First-principles data

| formula | symmetry | system | experiment | theory | remark | result |
|---|---|---|---|---|---|---|
| Cs2LiIrCl6 | P-3m1 | - | - | DFT (r2SCAN) | doubtful | me* 1.74 m_e |
| Mg4RhNi | P4/mmm, No. 123 | - | - | DFT-PBEsol | - | bulk elastic modulus 66 GPa |
| K2Mg2AsP | P2_1/m, No. 11 | 2 + 2 superlattice | - | DFT-PBEsol | - | calculated VBM–CBM gap 1.4 eV |
| SrNiGe | P4/nmm, No. 129 | - | SrNiGe (Pnma): volume = 22.71 Å³/atom (293 K, diffraction) | DFT-PBEsol | - | V/N 21 Å^3/atom |
| B4N3As | P3m1, No. 156 | - | - | DFT-PBEsol | - | average DOS within approximately ±0.2 eV of the Fermi level 0.194 states/eV per atom |
| K2AgSbO4 | I-4, No. 82 | - | - | PBEsol+D3 | - | me* 0.38 m_e |
| Cu4LiI5 | R-3m | - | - | DFT-PBEsol | - | min. optical phonon freq. at Γ (imag. as negative) -50.75 cm^-1 |
| Zr3Ti3C4 | C2, No. 5 | on the lattice of Zr3Mo3C4 | - | r2SCAN+D3(BJ)-ATM | - | average DOS within approximately ±0.2 eV of the Fermi level 0.572 states/eV per atom |